Simulation summary

Q: What does PBE give for Ag2 Ba1 S2 (P-3m1)?
A: The calculated min. direct gap is 0.852 eV.

Task: estimate the r2SCAN result for Ge1 O4 Si1 (P2).
Answer: static relative permittivity 5.2

Q: What does Tersoff (force field) give for SiO2 (P6222) (+4.5% shear strain between [11-20] and [1-100])?
A: The E_strain is 3.281 meV atom⁻¹ and the tangential stress is 1.635 GPa.

Task: estimate the PBE result for Ag1 Ba2 Sb1 (Fm-3m) ((110) plane strained biaxially by +1%).
Answer: ρ_calc 5.678 g cm⁻³, nearest-neighbor distance averaged over all atoms 3.610 Å, minimum first-shell distance around Sb 3.615 Å, longest Sb–neighbour distance in the first coordination sphere 3.649 Å and ε_⊥ (normal to the (110) plane) -0.668 %

Task: estimate the HSE06@PBE result for Al1 As1 I1 Na1 (Fmmm) ((010) plane strained biaxially by -1%).
Answer: calculated electronic band gap 1.91 eV

Q: What does PW91 give for RbAuSe (Cmcm)?
A: The m_h* (harmonic average over directions) is 0.857 m₀.

Task: estimate the HSE06@PBE result for GeSi3O8 (C2) (-2% biaxial strain in the (100) plane).
Answer: calculated min. direct gap 6.938 eV

Measurements on unstrained ZnS (F-43m) find a highest zone-centre phonon of 278 cm⁻¹ (at 16 K, by Raman scattering).
Q: What does Stillinger-Weber (force field) give for 2H-zinc sulfide ((0001) plane strained biaxially by -1%) (remark: without LO-TO splitting)?
A: The top zone-centre optical mode is 479 1/cm.

Q: What does PBE+U give for Mn2 O7 Os2 (Fd-3m)?
A: The formation energy per atom is -1.62 eV per atom.

Task: estimate the PBEsol result for Ga1 In3 N4 (Pm).
Answer: volume 14.4 Å³ per atom

Q: What does HSE06@PBE give for Br2 Cl1 K3 (P-6m2) (P-6m2 ordering, 19% unlike pairs)?
A: The calculated electronic band gap is 5.52 eV.

Task: estimate the PBEsol result for GeTiO3 (Pm-3m).
Answer: K_0 197 GPa